V3Cr4Si [Pmmm] by MACE-MPA-0 (machine-learned potential) (remark: without LO-TO splitting) -> highest phonon wavenumber at q = 0 (without LO–TO splitting) 356 cm⁻¹
ZrTa2SiC4 [R3m] by PET-OMat-S (machine-learned potential) (remark: without LO-TO splitting) -> highest phonon wavenumber at q = 0 (without LO–TO splitting) 674 cm⁻¹
L12 TiIr3 [Pm-3m], at 2 GPa by MS-B86bl -> volume 14 Å3/atom; vs experiment: TiIr3 (Pm-3m) at ambient pressure: volume 14.21 Å³/atom (diffraction)
orthorhombic CaScAgTe₃ [No. 63] by PBE0-1/3 -> calculated energy band gap 2.0 eV
trigonal CaZnTeSO₈ [No. 156] by r2SCAN -> electron effective mass m* 0.50 m0
orthorhombic Nb₂RuIrO₈ [No. 44], +0.5% (001) biaxial strain by MACE-MPA-0 (machine-learned potential) -> energy relative to the unstrained structure 0.491 meV atom⁻¹, half-trace of the in-plane stress tensor (compression negative) 1.358 GPa
Fe4Sb4Se3S [P1], at 5 GPa by HSE06 -> calculated energy band gap 1.2 eV
tetragonal Sr₂Rh₂GeSi [No. 99] by PBEsol+DMFT -> maximum dynamically screened moment of a d shell in the paramagnetic state 0.000 μB, maximum equal-time d-shell moment 1.146 μB, m*/m_band 1.023
PdO2F5 [P1], at 1.5 GPa by rev-vdW-DF2 -> DOS within ~0.2 eV of E_F 0.722 states/eV per atom
triclinic Sc₄AsTeSe₃ [No. 2], P1̄ ordering, 44% unlike pairs by PBEsol -> heat of formation -1.5 eV per atom
delta-WN, under uniaxial strain of +4.5% in the [0001] direction, other dimensions fixed by HSE06 -> calculated energy band gap 0.0 eV
monoclinic Co₂Pt₂NiAl [No. 12], ε_[001] = -1.5%, uniaxial by PBEsol -> maximum first-shell bond length around aluminum 2.652 Å, mean transverse normal strain 0.435 %
trigonal In₃Y₄BN₈ [No. 156], P = 2.5 GPa by HSE06 (remark: doubtful) -> hole effective mass m_h* harmonically averaged over directions 0.459 m0
trigonal RbIrPO₆ [No. 149] by MACE-MPA-0 (machine-learned potential) -> bulk modulus K 65 GPa
trigonal Ga₃Al₅N₇P [No. 156] by PET-MAD-S 1.6 (machine-learned potential) -> lowest optical phonon frequency at Γ (imaginary shown as negative) 61.20 cm⁻¹
tetragonal Ti₂MnIn [No. 123], P = 2 GPa by MS2 -> DOS within ~0.2 eV of E_F 0.370 states/eV per atom, avg. Fermi velocity v_F 2.641 10⁵ m/s